RuIrCo (space group P3m1), at 12 GPa
functional: LAK
net magnetic moment μ: 0.75 μB per atom

HfZrTaS6 (space group P3m1)
functional: DFT (r2SCAN)
DOS near E$_{F}$ (about ±0.2 eV): 0.267 states/eV per atom

TaCoNiGa (space group P4$_{2}$/mmc)
functional: DFT (PBEsol)
remark: doubtful
net magnetic moment μ: 0.20 μB per atom

Na$_{2}$SiSe$_{3}$ (space group Cmc2$_{1}$), +1% (001) biaxial strain, out-of-plane dimension fixed
functional: GLLB-SC
calculated E$_{g}$: 4.29 eV

cubic antiperovskite Ba$_{3}$SnO, +3.6% (110) biaxial strain
functional: MACE-MPA-0 (machine-learned potential)
mean atomic volume: 34.8 Å³ per atom
experiment: unstrained Ba3SnO (Pm-3m): volume 32.34 Å³/atom (diffraction)

YTaN2O (space group P3221)
functional: DFT (r2SCAN)
harmonic average of the effective mass of holes over crystal directions: 0.712 m0

MgZnIn$_{4}$Se$_{8}$ (space group R3m)
functional: r²SCAN+D3(BJ)
remark: doubtful: it includes the strain energy of another functional's geometry
formation energy per atom: -0.78 eV per atom

CaPb$_{2}$Te$_{3}$ (space group C2/m)
functional: SG4
remark: doubtful: it includes the strain energy of another functional's geometry
formation energy per atom: -0.74 eV per atom

Y$_{2}$CuO$_{4}$ (space group I4/mmm)
functional: MACE-MPA-0 (machine-learned potential)
formation energy per atom: -2.81 eV per atom

Ti$_{6}$CSb (space group R-3)
functional: DFT (r2SCAN)
unit-cell edge length a: 8.004 Å
unit-cell edge length c: 7.022 Å
mass per unit volume: 5.383 g/cm3
average nearest-neighbor distance ⟨d$_{NN}$⟩: 2.186 Å

ZrTi$_{2}$PdSi$_{4}$ (space group Pm), +2.4% (010) biaxial strain
functional: DFT (r2SCAN)
unit-cell edge length a: 5.295 Å
lattice constant b: 3.625 Å
unit-cell edge length c: 6.691 Å
mass per unit volume: 5.263 g/cm3
average nearest-neighbor distance ⟨d$_{NN}$⟩: 2.541 Å
shortest bond length from Ti to its first coordination sphere: 2.573 Å

WCrSi4C6 (space group P3m1), +2.4% biaxial strain in the (0001) plane, other dimensions held
functional: MS0
net magnetic moment μ: 0.17 μB per atom

AgC$_{2}$N$_{3}$ (space group Pnma), +1.2% (100) biaxial strain
functional: DFT (r2SCAN)
mean atomic volume: 14.8 Å³ per atom
experiment: unstrained AgC2N3 (Pnma): volume 14.53 Å³/atom (diffraction)

Ba2PtCuSb2 (space group P-6m2)
functional: DFT-LDA
DOS near E$_{F}$ (about ±0.2 eV): 0.456 states/eV per atom

InSb (space group Pmna)
functional: PET-MAD-S 1.6 (machine-learned potential)
mean atomic volume: 27.9 Å³ per atom
experiment: InSb (F-43m): volume 34.12 Å³/atom (diffraction)

ZrTi$_{2}$VC$_{4}$ (space group C2/m)
functional: DFT (r2SCAN)
unit-cell edge length a: 10.28 Å
lattice constant b: 3.109 Å
unit-cell edge length c: 5.384 Å
mass per unit volume: 5.604 g/cm3
average nearest-neighbor distance ⟨d$_{NN}$⟩: 2.149 Å
∠(a, c) of the conventional cell: 100.0 deg

Co$_{2}$PtSiGe (space group Amm2), at 4 GPa
functional: v2-sregTM
net magnetic moment μ: 0.00 μB per atom

NbMoSe$_{4}$ (space group P-3m1), ε = +1.5% along [11-20], all other strain components zero
functional: rev-vdW-DF2
DOS near E$_{F}$ (about ±0.4 eV): 0.413 states/eV per atom
strain energy: 2.075 meV/atom
uniaxial normal stress (compression negative): 2.241 GPa

monoclinic Fe2 S2 Se1 Te1 (space group Pm, no. 6), +1% biaxial strain in the (100) plane
functional: DFT (r2SCAN)
longest Se–neighbour distance in the first coordination sphere: 2.579 Å
out-of-plane strain normal to (100): -0.613 %

MoMnCo$_{6}$ (space group P-6m2)
functional: hybrid DFT (HSE06)
remark: doubtful
formation energy per atom: 0.09 eV per atom

SnSi7C8 (space group R3m)
functional: DFT (PBEsol)
m$_{e}$*: 0.53 m0

Li$_{3}$NbS$_{3}$Se (space group R3m)
functional: PBEsol+DMFT
largest lasting magnetic moment of any d shell in the paramagnetic regime: 0.061 Bohr magnetons
maximum equal-time d-shell moment: 1.658 Bohr magnetons

ZrPd6Ga (space group Cmmm), P4/mmm order
functional: hybrid DFT (HSE06)
DOS near E$_{F}$ (about ±0.4 eV): 0.210 states/eV per atom

CTe$_{2}$ (space group P4$_{2}$/mnm)
functional: HSE06+D3
calculated smallest valence-to-conduction band gap at the same k-point: 2.354 eV